Simulation summary

Ni5Al (10-10) surface [P-62m], t_film = 11.2 Å by HISS → magnetic moment per atom 0.57 μB per atom
LaRu2B2, slab model of the (010) surface, ca. 9 Å thick, outermost lanthanum exchanged for cerium by PBEsol → magnetic moment per atom 0.06 μB per atom
CeAl2Ge2 [P-3m1] by BEEF-vdW → magnetic moment per atom 0.22 μB per atom
MnRhP [Pnma] by HSE06 → magnetic moment per atom 1.12 μB per atom [measured: MnRhP (P-62m): saturation moment per atom 1 μB (4.2 K, magnetization)]
UAuSn (11-20) surface [P6_3/mmc], t_film = 5.0 Å by PBEsol+SOC (remark: doubtful: the cells may be in different spin or electronic states, so their differences needn't come from the stated change) → magnetic moment per atom 0.96 μB per atom
CrFe3Sb4 [P-3m1] by HSE06 → magnetic moment per atom 1.45 μB per atom
Co11Pb3Si2 [P4/mmm] by LDA → magnetic moment per atom 0.50 μB per atom
LiCeCu2P2 [P-3m1], (11-20) surface, 7.9 Å film by PBEsol+SOC → magnetic moment per atom 0.14 μB per atom
MnFeAl4 [P4/mmm] by TM → magnetic moment per atom 0.16 μB per atom
RuCo2Ni2 (001) surface [C2/m], t_film = 10.6 Å by PBEsol → magnetic moment per atom 0.84 μB per atom
Ti5NiGa4 (101) surface [P4/mmm], t_film = 11.0 Å by optB88-vdW → magnetic moment per atom 0.06 μB per atom
Rb2ReCl6 (111) surface [Fm-3m], t_film = 11.5 Å by r2SCAN+D3(BJ) (remark: not the ground state) → magnetic moment per atom 0.33 μB per atom